HSE06@PBE gives the (10-10) facet of CdZn₂Se₃ (P6₃mc, #186) (10.6 Å thick film) a conduction band minimum below the vacuum level of 3.90 eV.

r²SCAN gives P substituting for Se in CuGaSeTe (I212121) (1 in 8) a computed widest gap in the density of states around E_F of 0.564 eV and a computed energy separation between the highest filled and lowest empty states of 0.000 eV. As measured, CuGaSeTe (I-42d) has a band gap of 1.5 eV (film, optical transmittance and reflectance).